Simulation summary

Cd<sub>3</sub>BeSe<sub>4</sub> (P-43m, cubic) / r²SCAN+rVV10 / volume: 25.1 Å³/atom
La<sub>3</sub>Pd<sub>4</sub>Sb<sub>4</sub> (Immm, orthorhombic) / r2SCAN / volume: 24.7 Å³/atom
MnCo3Ga4 (P4/mmm) / r2SCAN / volume: 12.2 Å³/atom
MnCo<sub>8</sub> (I4/mmm, tetragonal) / r2SCAN / volume: 11.2 Å³/atom
BaZnSbF (P4/nmm, tetragonal) / r²SCAN+rVV10 / volume: 23.7 Å³/atom [experiment: volume 24.08 Å³/atom (293 K, diffraction)]
Ca<sub>4</sub>MnO<sub>6</sub> (R-3c, rhombohedral) / r2SCAN / volume: 12.2 Å³/atom
rock-salt YTe (Fm-3m) / r2SCAN / volume: 29.3 Å³/atom [experiment: volume 28.30 Å³/atom (diffraction)]
ZrTiTe<sub>4</sub> (P2/m, monoclinic) / rev-vdW-DF2 / volume: 28.2 Å³/atom